Computed values

compound; space group; system; functional; remark; result; experiment
Hf1 S2; P42/nmc, no. 137; -; GGA-PBE; -; lowest optical phonon at the zone centre (negative if imaginary) -72.19 cm⁻¹; -
Hf1 Ir1 Nb1 O8 V1; Pmmm, no. 47; -; GGA-PBEsol; -; net moment 0.10 μB/atom; -
Cd1 O5 Zn4; Cm, no. 8; +1.6% equibiaxial strain in (001); MACE-MPA-0 (machine-learned potential); -; "energy relative to the unstrained cell 2.487 meV/atom; mean in-plane stress, positive in tension 1.890 GPa"; -
L21 Ru2FeSn; -; -; GGA-PBEsol; -; volume 14.5 Å³/atom; volume = 14.91 Å³/atom (diffraction)
MnP-type FeP; Pnma; -; GGA-PBE; doubtful; density of states within about 0.2 eV of the Fermi level 0.227 states/eV per atom; -
Hf2 O10 Zr3; R-3m, no. 166; -1.5% equibiaxial strain in (11-20); SevenNet-l3i5+D3(BJ) (machine-learned potential); -; "energy relative to the unstrained cell 5.544 meV/atom; mean in-plane stress, positive in tension -5.324 GPa"; -
Cu1 N2 Na1 V1; P-4m2, no. 115; -; PET-OMat-S (machine-learned potential); -; "elastic constant C44 10.07 GPa; Poisson's ratio (Hill average) 0.313"; -
Mo1 O6 W1; Cmcm, no. 63; Cmcm atomic arrangement with 67% mixed pairs; PET-OMat-S (machine-learned potential); -; volume 14.3 Å³/atom; -